titanium tungsten oxide TiWO$_{5}$ (Pmn2$_{1}$), +1% equibiaxial strain in (001), other strain components zero
functional: LDA
theoretical minimum direct band gap: 1.901 eV

tungsten telluride WTe$_{2}$, 2D sheet
functional: HSE06
theoretical minimum direct band gap: 1.671 eV

ordered In$_{0.5}$Al$_{0.5}$N (R3m)
functional: mBJ
theoretical minimum direct band gap: 1.340 eV
experiment: In0.5Al0.5N (alloy, wurtzite, P63mc): optical gap 2.56 eV (film, sputtered on sapphire, degenerate n-type 10^20-10^21 cm-3, Burstein-Moss shifted)

TiSi$_{2}$O$_{6}$ (C222), (100) in-plane biaxial strain of -1.2%
functional: GGA-PBE
theoretical minimum direct band gap: 4.438 eV

hafnium selenide HfSe$_{2}$ (P-3m1), at 2 GPa
functional: r²SCAN
theoretical minimum direct band gap: 1.511 eV
experiment: HfSe2 (1T, P-3m1) at ambient pressure: smallest direct gap 2.02 eV (reflectivity)

ordered Cd$_{0.75}$Hg$_{0.25}$S (Cm)
functional: revPBE
theoretical minimum direct band gap: 0.854 eV

YIn2AlO6 (R3), +1.6% uniaxial strain along [0001]
functional: HSE06@PBE
theoretical minimum direct band gap: 3.909 eV

tin platinum sulfide SnPtS$_{4}$, 2D sheet
functional: PW91
theoretical minimum direct band gap: 1.724 eV

Cd3PbSe4 (Amm2)
functional: HSE06
theoretical minimum direct band gap: 1.783 eV

ordered SnS$_{1.75}$Se$_{0.25}$ (P3m1)
functional: HSE06@PBE
theoretical minimum direct band gap: 1.917 eV

6H-SiC (P6$_{3}$mc), (10-10) in-plane biaxial strain of +1%
functional: HSE06@PBE
theoretical minimum direct band gap: 4.124 eV
experiment: unstrained SiC (3C, F-43m): smallest direct gap 5.8 eV (X5v-X1c critical point transition, assigned with band calculation, reflectivity)

KNaO (F-43m)
functional: r²SCAN
theoretical minimum direct band gap: 2.577 eV

NaI (Fm-3m)
functional: HSEsol
theoretical minimum direct band gap: 4.644 eV
experiment: band gap 5.86 eV

AlBNAs (P-6m2), constrained to the AlBNP lattice
functional: r²SCAN
theoretical minimum direct band gap: 0.742 eV

monoclinic ZrO$_{2}$ (P2$_{1}$/c), +2% uniaxial deformation along [010], cell otherwise fixed
functional: HSE06@PBE
theoretical minimum direct band gap: 5.615 eV
experiment: unstrained ZrO2 (monoclinic, P21/c): smallest direct gap 5.3 eV (electron energy loss spectroscopy)

GaAlPAs (Pmm2), +1% biaxial strain in the (001) plane, other dimensions held
functional: MS2
theoretical minimum direct band gap: 1.751 eV

AlBN$_{2}$ (P3m1)
functional: PBE0
theoretical minimum direct band gap: 7.341 eV

YScN2 (P4/mmm), -1% uniaxial strain along [110]
functional: HSE06
remark: doubtful: the step to a band edge, which was taken from another method's bands, may not hold here
theoretical minimum direct band gap: 0.931 eV

cubic perovskite LiBaH$_{3}$
functional: GW (G₀W₀@PBEsol)
theoretical minimum direct band gap: 4.225 eV

MgZnSi2N4 (Pc), +1.2% uniaxial strain along [010]
functional: HSE06
theoretical minimum direct band gap: 5.437 eV

ordered Ga$_{0.25}$Al$_{0.75}$N (Cm), +1% equibiaxial strain in (001), other strain components zero
functional: HSE06@PBE
theoretical minimum direct band gap: 4.662 eV
experiment: Ga0.25Al0.75N (alloy, P63mc): band gap 5.2 eV (film, doped, 295 K, photoluminescence)

tetragonal K₂PtCl₄ (No. 123)
functional: HSE06@PBE
theoretical minimum direct band gap: 3.411 eV

silver bismuth oxide AgBiO$_{2}$ (R-3m)
functional: revTPSS
theoretical minimum direct band gap: 2.014 eV

BaSrZr2O6 (Imm2), on the lattice of BaSrTi2O6
functional: PBE+U
theoretical minimum direct band gap: 3.835 eV